Calculated properties

## InGaNSb [Pmn21]
SevenNet-0 (machine-learned potential) results
remark: without LO-TO splitting
highest-frequency Γ mode without LO–TO splitting: 514 cm-1

## orthorhombic intermetallic MnPdCoNi₅ [#25]
MACE-MPA-0 (machine-learned potential) results
remark: without LO-TO splitting
highest-frequency Γ mode without LO–TO splitting: 241 cm-1

## hexagonal ordered Zr₀.₅Hf₀.₅N [#187]
PET-OMat-S (machine-learned potential) results
remark: without LO-TO splitting
highest-frequency Γ mode without LO–TO splitting: 626 cm-1

## tetragonal Ca₄BiAs (calcium bismuth arsenide) [#107], P = 0.5 GPa
PET-OMAD-S (machine-learned potential) results
remark: without LO-TO splitting
highest-frequency Γ mode without LO–TO splitting: 230 cm-1

## trigonal InGaAl₂N₄ (indium gallium aluminum nitride) [#156]
PBEsol results
remark: without LO-TO splitting
highest-frequency Γ mode without LO–TO splitting: 782 cm-1

## rutile SnO2 [P42/mnm], +1.2% shear strain between [001] and [100]
MACE-MPA-0 (machine-learned potential) results
remark: without LO-TO splitting
highest-frequency Γ mode without LO–TO splitting: 706 cm-1
measured: unstrained SnO2 (rutile (cassiterite), P42/mnm): highest zone-centre phonon = 773 cm⁻¹ (Raman)

## monoclinic Li₂CoRhO₄ (lithium cobalt rhodium oxide) [#12]
PET-OMat-S (machine-learned potential) results
remark: without LO-TO splitting
highest-frequency Γ mode without LO–TO splitting: 547 cm-1

## Ca4PBiO [I4mm]
MACE-MPA-0 (machine-learned potential) results
remark: without LO-TO splitting
highest-frequency Γ mode without LO–TO splitting: 358 cm-1

## orthorhombic Mn₃Co₂NiSi₆ (manganese cobalt nickel silicide) [#65]
MACE-MPA-0 (machine-learned potential) results
remark: without LO-TO splitting
highest-frequency Γ mode without LO–TO splitting: 408 cm-1

## trigonal Hg₂ZnS₃ (mercury zinc sulfide) [#156], fixed Cd₂ZnS₃ cell
MACE-MPA-0 (machine-learned potential) results
remark: without LO-TO splitting
highest-frequency Γ mode without LO–TO splitting: 302 cm-1

## cubic intermetallic PtCuGa [#216]
PBEsol results
remark: without LO-TO splitting
highest-frequency Γ mode without LO–TO splitting: 237 cm-1

## stannite-type HgCu₂GeS₄, +2.25% biaxial strain parallel to (001), zero out-of-plane strain
SevenNet-0+D3(BJ) (machine-learned potential) results
remark: without LO-TO splitting
highest-frequency Γ mode without LO–TO splitting: 329 cm-1

## orthorhombic Ta₂Ti₂Si₃Ge [#25]
PET-OMat-S (machine-learned potential) results
remark: without LO-TO splitting
highest-frequency Γ mode without LO–TO splitting: 413 cm-1

## orthorhombic In₃P₂As [#44]
PBE results
remark: without LO-TO splitting
highest-frequency Γ mode without LO–TO splitting: 309 cm-1

## cubic ordered InP₀.₂₅As₀.₇₅ [#215]
PET-OMat-S (machine-learned potential) results
remark: without LO-TO splitting
highest-frequency Γ mode without LO–TO splitting: 278 cm-1

## cubic intermetallic Ir₃Pb [#221]
AM05 results
remark: without LO-TO splitting
highest-frequency Γ mode without LO–TO splitting: 173 cm-1

## rhombohedral AlBAs₂ [#160]
PET-OMAD-S (machine-learned potential) results
remark: without LO-TO splitting
highest-frequency Γ mode without LO–TO splitting: 624 cm-1

## orthorhombic Nb₃Hf₂SiCN₃ [#44]
PET-MAD-S 1.6 (machine-learned potential) results
remark: without LO-TO splitting
highest-frequency Γ mode without LO–TO splitting: 622 cm-1

## trigonal ordered Mg₀.₅Zn₀.₅O [#156], ε_biax = +2% in the (11-20) plane
rigid-ion Morse (force field) results
remark: without LO-TO splitting
highest-frequency Γ mode without LO–TO splitting: 626 cm-1

## monoclinic ZrW₂VSi₄ (zirconium tungsten vanadium silicide) [#6]
SevenNet-l3i5 (machine-learned potential) results
remark: without LO-TO splitting
highest-frequency Γ mode without LO–TO splitting: 448 cm-1

## α-quartz silica, P = 3 GPa
r2SCAN results
remark: without LO-TO splitting
highest-frequency Γ mode without LO–TO splitting: 1157 cm-1
measured: SiO2 (P3221) at ambient pressure: highest zone-centre phonon = 1157 cm⁻¹ (1.5 K, infrared reflectivity fit)

## Ca2TiRuO6 [P4/mmm]
SevenNet-0 (machine-learned potential) results
remark: without LO-TO splitting
highest-frequency Γ mode without LO–TO splitting: 759 cm-1

## berndtite (tin disulfide) [#164], ε_biax = +1.6% in the (0001) plane
PBE+D3(BJ) results
remark: without LO-TO splitting
highest-frequency Γ mode without LO–TO splitting: 321 cm-1
measured: unstrained SnS2 (P-3m1): highest zone-centre phonon = 339 cm⁻¹ (single crystal, room-temperature far-infrared reflectivity)

## Cu2InScO4 [P-3m1], on the lattice of Cu2InAlO4
PBE results
remark: without LO-TO splitting
highest-frequency Γ mode without LO–TO splitting: 770 cm-1